HSE06 predicts that the (100) facet of IrNbSr (P4/nmm) (film 9.1 angstroms in thickness) (remark: doubtful: it includes the strain energy of another functional's geometry) has a surface energy γ of 1.42 J/m².
HSE06 gives Hf on the In site in fluorite-type In2Au (3.12% Hf substitution) (remark: doubtful) a density of states within about 0.4 eV of the Fermi energy of 0.260 states/eV per atom.
SevenNet-l3i5 (machine-learned potential) gives a neutral Al interstitial in In2AlP3 (C222) (24-atom cell, from the pure elements) a formation enthalpy of 2.11 eV.
HSE06 predicts that the (110) facet of Mo2WTa (P4/mmm) (film 9.0 angstroms in thickness) has a density of states within about 0.2 eV of the Fermi energy of 0.594 states/eV per atom.
AM05 predicts that the (001) facet of cubic ruthenium diselenide (film 6.0 angstroms in thickness) has a calculated VBM–CBM gap of 0.55 eV. Measurements on bulk RuSe2 (Pa-3) find a band gap of 0.76 eV (single crystal, optical absorption).
PBEsol predicts that the (110) facet of AuFeSb4 (P2/m) (film 9.4 angstroms in thickness) has a density of states within about 0.2 eV of the Fermi energy of 0.433 states/eV per atom.
r2SCAN predicts that Na on the Ta site (site 1 of 2) in Ta4SrO11 (P6_322) (site fraction 1/8) has a cell length a of 6.369 Å, a c of 12.82 Å, a mean distance between the dopant and its 6 nearest neighbours of 2.396 Å and a volume change per atom of 7.306 %.
HSE06 gives Zr6AlGaP (P-6) a formation enthalpy of -0.76 eV/atom.
r2SCAN+SOC predicts that the (010) surface of Y6N5F (C2/m) (10.3 Å film) has a surface energy γ of 2.54 J/m².
BEEF-vdW predicts that CoAg2Cu (Cm) has a density of states within about 0.4 eV of the Fermi energy of 0.692 states/eV per atom, a degree of spin polarisation around EF of -60.02 % and a largest local spin magnetic moment μ_spin of 1.760 μB.
MACE-MPA-0+D3(BJ) (machine-learned potential) gives a neutral Se vacancy (site 1 of 2) in Sr5SSe4 (I4/mmm) (30-atom cell, from the pure elements) a formation enthalpy of 4.98 eV.
B3LYP gives a neutral Ag-on-Cu antisite in AgCuAsO4 (I-4) (28-atom cell) (remark: doubtful) a calculated maximum bandgap in the neighbourhood of the Fermi energy of 1.413 eV, a calculated electronic gap between occupied and empty levels of 1.413 eV and a net magnetic moment of the simulation cell (spin only) of 2.001 μB.
LDA gives the (100) facet of Ga5Co2La (Immm) (film 9.9 angstroms in thickness) (remark: doubtful: it includes the strain energy of another functional's geometry) a surface energy γ of 1.55 J/m².
LDA gives TaAu5 (Amm2) a density of states within about 0.4 eV of the Fermi energy of 0.513 states/eV per atom.
HSE06 gives a neutral Ba monovacancy (15-fold site) in Ga2Ba3 (P4/mbm) (40-site supercell, μ_Ba at the Ba-rich limit) (remark: doubtful: it includes the strain energy of another functional's geometry) a formation enthalpy of 1.60 eV.
SevenNet-l3i5 (machine-learned potential) gives Sb substituting for Ga in Ti2GaC MAX phase (P63/mmc) (1 in 8) an energy of substitution of -0.33 eV.
r2SCAN gives Si substituting for N (6-fold site) in CaTiN2 (Pmmn) (1 in 16) an energy of substitution of 4.86 eV.
HSE03 gives the (010) facet of NiPt2Ru3 (Cm) (film 6.8 angstroms in thickness) a calculated VBM–CBM gap of 0.00 eV.
HSE06 gives Y substituting for Ba in Ba2BiTaO6 (R-3) (1 in 6) a calculated maximum bandgap in the neighbourhood of the Fermi energy of 2.918 eV and a calculated electronic gap between occupied and empty levels of 0.000 eV. As measured, Ba2BiTaO6 (R-3) has a band gap of 3.2 eV (film, 40 nm, optical absorption).
r2SCAN gives Mg on the Ag site in Al2Ag3Sr (P6/mmm) (site fraction 1/18) a cell length a of 5.780 Å, a c of 4.284 Å, a mean distance between the dopant and its 8 nearest neighbours of 2.859 Å and a volume change per atom of 0.686 %.
HSEsol gives FeSi-type AlPt a density of states within about 0.4 eV of the Fermi energy of 0.178 states/eV per atom.
HSE06 predicts that the (110) facet of Bi3LiO4At2 (Amm2) (film 7.9 angstroms in thickness) has a surface energy γ of 0.40 J/m².
r2SCAN predicts that the (11-20) facet of GaInAg2Y4 (R-3m) (film 5.1 angstroms in thickness) has a density of states within about 0.2 eV of the Fermi energy of 0.845 states/eV per atom.
r2SCAN+D3(BJ) gives Se substituting for S (site 4 of 5) in Hf2TaS5Te (P3m1) (1 in 20) a density of states within about 0.4 eV of the Fermi energy of 0.322 states/eV per atom.
MS1 predicts that the (100) facet of Rh2YAs2 (P4/nmm) (film 6.2 angstroms in thickness) has an E_vac − EF of 4.14 eV.
r2SCAN gives the (110) surface of Ir3PtGa4 (P4/mmm) (4.1 Å film) a surface energy γ of 1.78 J/m².
rev-vdW-DF2 gives BaAs2Te2Se6 (P-1) a calculated maximum bandgap in the neighbourhood of the Fermi energy of 0.453 eV and a calculated electronic gap between occupied and empty levels of 0.453 eV.
AM05 gives the (001) facet of SnGaAu3 (P2_1/m) (film 8.6 angstroms in thickness) (remark: doubtful: it includes the strain energy of another functional's geometry) a surface energy γ of 0.89 J/m².
r2SCAN gives a neutral Mg-on-Ir antisite defect in Ir2TaMg (P4/mmm) (vs. pure elements, 32 atoms/cell) a formation enthalpy of 1.49 eV.
HSEsol gives a neutral Sc-on-Au antisite defect in AgAuPdSc (I-4m2) (simulation box of 32 atoms) a density of states within about 0.4 eV of the Fermi energy of 0.358 states/eV per atom.
LDA predicts that Y4IrIn (F-43m) (remark: doubtful: it includes the strain energy of another functional's geometry) has a formation enthalpy of -0.58 eV/atom.
MS0 predicts that a neutral Mo-on-Sn antisite defect (site 1 of 2) in Sn2MoNbS8 (Pmm2) (vs. pure elements, 24 atoms/cell) (remark: doubtful: it includes the strain energy of another functional's geometry) has a formation enthalpy of -1.55 eV.